{"compound": "NaGaCr2O8", "space_group": "No. 12", "method": "HSE06", "calculated minimum direct band gap [eV]": 3.69}
{"compound": "cubic KTaO3", "method": "HSE06", "calculated minimum direct band gap [eV]": 4.23, "observed": "smallest direct gap = 4.35 eV (single crystal, spectroscopic ellipsometry)"}
{"compound": "CsK2Cu3P2", "space_group": "No. 166", "method": "HSE06", "calculated minimum direct band gap [eV]": 1.99}
{"compound": "LiAsF6", "space_group": "R-3", "method": "HSE06", "calculated minimum direct band gap [eV]": 8.39}
{"compound": "CaTiN2", "space_group": "No. 194", "method": "HSE06", "calculated minimum direct band gap [eV]": 2.04}
{"compound": "TiSnF6", "space_group": "No. 148", "method": "HSE06", "calculated minimum direct band gap [eV]": 3.80}
{"compound": "InGaBr4", "space_group": "No. 52", "method": "r2SCAN+rVV10", "calculated minimum direct band gap [eV]": 2.66}
{"compound": "Ga3AlO6", "space_group": "R3", "method": "HSE06", "calculated minimum direct band gap [eV]": 5.48, "ρ [g/cm3]": 5.91, "energy relative to competing phases [meV/atom]": 27, "observed": "Al0.5Ga1.5O3 (alloy, monoclinic beta, C2/m): band gap = 5.15 eV (film, XPS energy loss onset)"}
{"compound": "CsSbO2", "space_group": "No. 15", "method": "HSE06", "calculated minimum direct band gap [eV]": 3.40, "ρ [g/cm3]": 4.81, "energy relative to competing phases [meV/atom]": -40}
{"compound": "Mg2NF", "space_group": "No. 141", "method": "HSE06", "calculated minimum direct band gap [eV]": 3.70}
{"compound": "NaYOsH6", "space_group": "No. 216", "method": "HSE06", "calculated minimum direct band gap [eV]": 4.15}
{"compound": "LaIBr2", "space_group": "No. 11", "method": "HSE06", "calculated minimum direct band gap [eV]": 3.85}
{"compound": "Tb4CdO4Cl6", "space_group": "P-3m1", "method": "vdW-DF-cx", "remark": "4f levels left out", "calculated minimum direct band gap [eV]": 4.06}
{"compound": "PdPt3S4", "space_group": "No. 65", "method": "HSE06", "calculated minimum direct band gap [eV]": 1.45}
{"compound": "TlCuZrTe3", "space_group": "No. 11", "method": "HSE06", "calculated minimum direct band gap [eV]": 0.77}
{"compound": "K3VS4", "space_group": "No. 217", "method": "r2SCAN+rVV10", "calculated minimum direct band gap [eV]": 1.72}
{"compound": "β-CuI", "space_group": "No. 164", "method": "r2SCAN+D4", "calculated minimum direct band gap [eV]": 2.14, "observed": "CuI (sphalerite, F-43m): band gap = 2.95 eV (298 K, direct)"}
{"compound": "Ac3Cu3Sb4", "space_group": "No. 220", "method": "HSE06", "calculated minimum direct band gap [eV]": 0.67, "calculated band gap including spin-orbit coupling [eV]": 0.53}
{"compound": "Ac2Br3ClF2", "space_group": "P3m1", "method": "HSE06", "calculated minimum direct band gap [eV]": 5.53}
{"compound": "Na3ScF6", "space_group": "No. 225", "method": "HSE06", "calculated minimum direct band gap [eV]": 7.88}
{"compound": "Sr3Ag2O6", "space_group": "No. 47", "method": "HSE06", "calculated minimum direct band gap [eV]": 2.69}
{"compound": "Cd2PbP2", "space_group": "No. 164", "method": "HSE06", "calculated minimum direct band gap [eV]": 0.49}
{"compound": "CuAuS", "space_group": "No. 63", "method": "HSE06", "calculated minimum direct band gap [eV]": 1.42, "ρ [g/cm3]": 8.41, "energy relative to competing phases [meV/atom]": 33}
{"compound": "CuAs2Cl", "space_group": "R3m", "method": "HSE06", "calculated minimum direct band gap [eV]": 1.48}